Q: What does DFT-PBEsol give for selenium at the phosphorus position (Se_P) in Ag₃PS₄ (#31) (1/4 substitution)?
A: The calculated widest gap near the Fermi level is 1.085 eV and the calculated gap between filled and empty levels is 0.000 eV.
In experiments on undoped Ag3PS4 (Pmn21), the band gap is 2.43 eV (powder, diffuse reflectance).

Task: estimate the DFT (LDA) result for Pb₈S₃SeTe₄ (#166).
Answer: calculated widest gap near the Fermi level 0.469 eV and calculated gap between filled and empty levels 0.469 eV

Q: What does HISS give for neutral selenium on the tin site (Se_Sn) in SnPt₂S₄Se₂ (#156) (36-atom simulation cell)?
A: The calculated widest gap near the Fermi level is 1.512 eV and the calculated gap between filled and empty levels is 1.512 eV.

Q: What does DFT-PBEsol give for silicon at the aluminum position (Si_Al) (site 2 of 2) in Ga₃Al₂P₂As₃ (#8) (1/6 substitution)?
A: The calculated widest gap near the Fermi level is 1.313 eV and the calculated gap between filled and empty levels is 0.000 eV.

Task: estimate the DFT-PBEsol result for arsenic at the phosphorus position (As_P) in IrPTe (#29) (1/8 substitution).
Answer: calculated widest gap near the Fermi level 0.584 eV and calculated gap between filled and empty levels 0.584 eV

Q: What does HSE12 give for FrNa₂SbS₄ (#121)?
A: The calculated widest gap near the Fermi level is 3.858 eV and the calculated gap between filled and empty levels is 3.858 eV.

Q: What does hybrid DFT (HSE06) give for niobium at the vanadium position (Nb_V) in VSe (#63) (1/16 substitution) (remark: doubtful: the run may have ended in a false, metastable or unconverged electronic or spin state)?
A: The calculated widest gap near the Fermi level is 1.342 eV, the calculated gap between filled and empty levels is 1.342 eV and the net spin moment of the cell is 2 μB.

Task: estimate the DFT (r2SCAN) result for sodium at the magnesium position (Na_Mg) in MgO (1/16 substitution).
Answer: calculated widest gap near the Fermi level 5.729 eV and calculated gap between filled and empty levels 0.000 eV
Experimentally, undoped MgO (rock-salt, Fm-3m) has a band gap of 7.8 eV (approximate).

Task: estimate the hybrid DFT (HSE06) result for beryllium at the silicon position (Be_Si) in zincblende SiGe (1/16 substitution).
Answer: calculated widest gap near the Fermi level 0.880 eV and calculated gap between filled and empty levels 0.000 eV
Measurements on Si0.5Ge0.5 (alloy, amorphous) find an optical gap of 1.43 eV (film, hydrogenated a-Si,Ge:H, about 50 at.% Ge, magnetron sputtered, Tauc plot).

Q: What does hybrid DFT (HSE06) give for Bi substituting for Te (site 5 of 5) in Zn8Se3Te5 (Cm) (10% Bi)?
A: The calculated widest gap near the Fermi level is 0.904 eV and the calculated gap between filled and empty levels is 0.000 eV.

Task: estimate the hybrid DFT (HSE06) result for Ga₆PAs₅ (#25).
Answer: calculated widest gap near the Fermi level 1.560 eV and calculated gap between filled and empty levels 1.560 eV

Q: What does DFT (r2SCAN) give for bismuth at the selenium position (Bi_Se) (next to 4 Zn) in HgZn₅Se₂Te₄ (#143) (doped with 25% bismuth)?
A: The calculated widest gap near the Fermi level is 0.795 eV and the calculated gap between filled and empty levels is 0.000 eV.

Q: What does HSEsol+SOC give for WMoSe4 (R3m)?
A: The calculated widest gap near the Fermi level is 1.307 eV and the calculated gap between filled and empty levels is 1.307 eV.
In experiments on Mo0.5W0.5Se2 (monolayer, P63/mmc), the optical gap is 1.65 eV (monolayer, 12 K, photoluminescence).

Q: What does DD-RSH-CAM give for CaAl₂O₄ (#11)?
A: The calculated widest gap near the Fermi level is 8.729 eV and the calculated gap between filled and empty levels is 8.729 eV.

Q: What does hybrid DFT (HSE06) give for Ga4N3P (Pmn21)?
A: The calculated widest gap near the Fermi level is 2.442 eV and the calculated gap between filled and empty levels is 2.442 eV.

Task: estimate the hybrid DFT (HSE06) result for scandium at the indium position (Sc_In) (site 2 of 2) in CdIn₂Se₄ (#42) (1/8 substitution).
Answer: calculated widest gap near the Fermi level 1.922 eV and calculated gap between filled and empty levels 1.922 eV
Experiment gives undoped CdIn2Se4 (P-42m) a band gap of 1.55 eV (photocurrent spectral response in a photoelectrochemical cell).